With PET-OMat-S (machine-learned potential), we obtain for In5PAsSb3 in R3m a volume of 33.1 Å³ per atom.
Calculations on LiYCl4 in C2/m with HSE06+D3 yield a volume of 25.8 Å³ per atom.
Calculations on Cs2K2ZnP2 in R-3m with DFT-LDA yield a volume of 34.8 Å³ per atom.
Calculations on ScTiNi4 in F-43m with HSE03 yield a volume of 12.9 Å³ per atom.
Calculations on cupric oxide in F-43m with MS-B86bl yield a volume of 11.5 Å³ per atom. In the lab, CuO (C2/c) shows a volume of 10.13 Å³/atom (diffraction).
With DFT (PBEsol), we obtain for GaAl5PAs5 in P3m1 (+2.4% biaxial strain in the (0001) plane) a volume of 23.2 Å³ per atom.
With PET-MAD-S 1.6 (machine-learned potential), we obtain for YRu2Ga3 in P6/mmm a volume of 17.0 Å³ per atom.
With r2SCAN meta-GGA, we obtain for CdHgSe2 in I-42d a volume of 29.3 Å³ per atom.
Calculations on Cu2CdSnS2Se2 in C2 (+0.75% (001) biaxial strain) with r2SCAN meta-GGA yield a volume of 23.0 Å³ per atom.
With r2SCAN meta-GGA, we obtain for La2NiZn in Amm2 (under 1.5 GPa pressure) a volume of 24.7 Å³ per atom.
With HSE06 hybrid DFT, we obtain for TaPt in Cmcm (-1.5% (010) biaxial strain) a volume of 16.2 Å³ per atom.
With DFT (PBEsol), we obtain for sulvanite Cu3NbTe4 a volume of 25.1 Å³ per atom.